crystal; symmetry; system; measured; functional; remark; result
orthorhombic Cu₃Ir₂Ni; Pmmm; -; -; HSE; -; E_form 0.17 eV per atom
rhombohedral ZnRh₃Ca₂; R3̄m; -; -; SOGGA; -; V/N 17.2 Å^3/atom
rhombohedral ZnCu₂PdY₄; R3̄m; -; -; r2SCAN+rVV10; -; E_form -0.44 eV per atom
orthorhombic CuV₃; Cmmm; -; -; SevenNet-0 (machine-learned potential); doubtful: it relaxed to a cell whose proportions differ from the given one's by over 8%; E_form 0.07 eV per atom
cubic zinc telluride; F4̄3m; -; hole mass 0.68 m_e, shear modulus 23.4 GPa, Young's modulus 61.1 GPa, C11 71 GPa (sphalerite, single crystal), C12 40.78 GPa (cubic, single crystal, 298 K); GGA-PBEsol; -; "hole eff. mass (directional harmonic avg.) 0.185 mₑ; shear modulus (VRH average) 24.46 GPa; Young's modulus (Voigt–Reuss–Hill average) 63.26 GPa; c11 72.14 GPa; c12 40.41 GPa"
CuV2O6; Amm2; -; CuV2O6 (triclinic, P-1): ordered moment 0.7 μB (for Cu, 0 K, powder neutron diffraction with NMR extrapolation); r²SCAN; -; largest on-site spin moment 0.672 μB
orthorhombic Cd₃PbSeTe₃; Pmm2; +1% biaxial strain in the (001) plane; -; WC; -; calculated lowest direct bandgap 1.410 eV
triclinic C₃₄H₄₄; P1̄; at 1 GPa; -; r2SCAN+D3(BJ); doubtful; electron band mass 3.57 mₑ
hexagonal Cu₄PdSr; P6̄m2; -; -; r²SCAN; -; E_form -0.20 eV per atom
trigonal VNbS₂Se₂; P3̄m1; -; -; HSE; -; magnetic moment per atom 0.27 μB/atom
monoclinic V₂HfSe₆; C2/m; on the lattice of HfPt2Se6; -; HSE; -; calculated E_g 0.00 eV
orthorhombic molybdenum trisulfide; Cmcm; -; -; HSE; -; calculated E_g 0.00 eV
orthorhombic In₄NSb₃; I222; -; -; GGA-PBEsol; -; E_form 0.22 eV per atom
cubic Mn₇Ir; Fm3̄m; -1% uniaxial strain along [001]; -; r²SCAN; -; calculated E_g 0.00 eV
orthorhombic Nb₃B₄; Immm; -; -; r2SCAN-L; -; density of states within about 0.2 eV of the Fermi energy 0.301 states/eV per atom
orthorhombic Sn₃AlZn₄Ca₂; C222; -; -; optB86b-vdW; doubtful; density of states within about 0.2 eV of the Fermi energy 0.240 states/eV per atom
C12H12N2Te2; P-1; at 3 GPa; -; HSE06+D3; -; "lattice parameter a 6.437 Å; cell parameter along the b axis 7.116 Å; unit-cell parameter c 7.344 Å; ρ 2.658 g/cm³; mean nearest-neighbour (NN) spacing 1.213 Å"
L21 AlCo₂Mn; -; +0.75% biaxial strain in the (001) plane; -; PBEsol+SOC; -; "density of states within about 0.2 eV of the Fermi energy 0.540 states/eV per atom; largest on-site spin moment 2.613 μB; largest absolute orbital contribution to an atom's magnetic moment 0.015 μB"
PoAsBr; P3m1; -; -; r2SCAN+D3(BJ); -; "c33 47.68 GPa; c44 22.98 GPa; isotropic Poisson ratio (VRH) 0.264"
rutile tin dioxide; -; +0.8% uniaxial strain along [110]; unstrained SnO2 (P42/mnm): volume 11.91 Å³/atom (diffraction); HSE; -; V/N 12.1 Å^3/atom
tetragonal Ni₂Ru₄Lu₅Y; I4/mmm; at 3 GPa; -; r²SCAN; -; V/N 17.8 Å^3/atom
triclinic C₈H₁₄O₄; P1; +1% biaxial strain in the (010) plane; -; HSE06+BSE; -; "E_b (lowest direct exciton) 4.101 eV; photon energy of the first optically allowed exciton resonance 5.880 eV; BSE refractive index at 589 nm 1.645"
hexagonal GaFe₆Si; P6̄m2; -; -; SevenNet-l3i5 (machine-learned potential); -; "c44 45.51 GPa; isotropic Poisson ratio (VRH) 0.318; longitudinal sound velocity v_l (polycrystalline) 5.105 km s⁻¹; aggregate shear-wave velocity V_S 2.639 km s⁻¹; Debye temperature derived from elastic moduli 388.3 K"
tetragonal Rh₈Ge; I4/mmm; -; -; PET-OMat-S (machine-learned potential); -; bulk elastic modulus 229 GPa